Calculated properties

According to r2SCAN meta-GGA, Ni2PS6Sb (P31m) has a largest single-site spin moment (m_max) of 0.899 μB.
At the DFT (PBE) level, C2CrHf4N4Ti (Amm2) (remark: doubtful: it includes the strain energy of another functional's geometry) shows a mixing energy relative to Hf2TiCN2 and Hf2CrCN2 in the I4mm structure of 4.061 meV atom⁻¹.
According to PBE+D3, the (10-10) surface of wurtzite CdS (P63mc) (10.9 Å film) has an electron affinity of 4.53 eV. When CdS (P63mc) is measured, the electron affinity is 4.5 eV.
At the HSE06@PBE level, the (11-20) facet of ordered Mg0.5Zn0.5O (R-3m) (film 8.9 angstroms in thickness) shows a calculated minimum direct band gap of 2.953 eV. As measured, Mg0.5Zn0.5O (alloy, P63mc) has a band gap of 4.5 eV (film).
According to PET-MAD-S 1.6 (machine-learned potential), the (111) facet of L12 AgPt3 (film 9.1 angstroms in thickness) has a surface formation energy of 1.40 J/m².
At the DFT (PBEsol) level, the (111) facet of L12 FeNi3 (film 6.0 angstroms in thickness) shows a largest single-site spin moment (m_max) of 2.908 μB.
According to DFT-LDA, the (110) facet of zinc-blende ZnS (film 7.6 angstroms in thickness) has an electron affinity of 3.95 eV. In experiments on it, the electron affinity is 3.8 eV ((110) face, photoemission ionisation energy minus band gap).
At the non-SCC DFTB (tight binding) level, the (001) facet of stishovite (silica) (film 6.7 angstroms in thickness) shows a surface formation energy of 2.39 J/m². As measured, SiO2 (phase not stated) has a mean surface energy of 0.287 J/m².
At the HSEsol level, a (0001) slab of AgCu3O2 (around 12 Å in thickness, indices relative to the ordered structure's axes, outermost O exchanged for S) shows a calculated bandgap energy of 2.14 eV.
According to PET-OMat-S (machine-learned potential), LaPt2GeSi (Pmm2) has an atomic volume of 19.1 Å³/atom.
According to r2SCAN meta-GGA, Ti2Mo2CN3 (Imm2) has a near-Fermi-level density of states (DOS, window half-width ≈ 0.2 eV) of 0.336 states/eV per atom.
At the HSE06@PBE level, a 2D slab of antimony oxysulfide (C2/m) (2 ML) shows a calculated bandgap energy of 2.38 eV.
At the DFT-LDA level, a (010) film of Ga2AlAsSb2 (about 9 Å thick ({100} on the underlying tetragonal axes), with P for the outermost As) shows an ionization potential (IP) of 4.84 eV.
At the DFT (PBEsol) level, the (11-20) facet of AlMoNb (P3m1) (film 9.0 angstroms in thickness) shows a near-Fermi-level density of states (DOS, window half-width ≈ 0.2 eV) of 0.881 states/eV per atom.
At the vdW-DF-C09 level, Cl_{S} (site 2 of 3) in ordered PtS1.5Te0.5 (P3m1) (site fraction 1/12) shows a near-Fermi-level density of states (DOS, window half-width ≈ 0.4 eV) of 0.290 states/eV per atom.
At the DFT (PBE) level, a 2D slab of antimony trisulfide shows an ionization potential (IP) of 5.49 eV.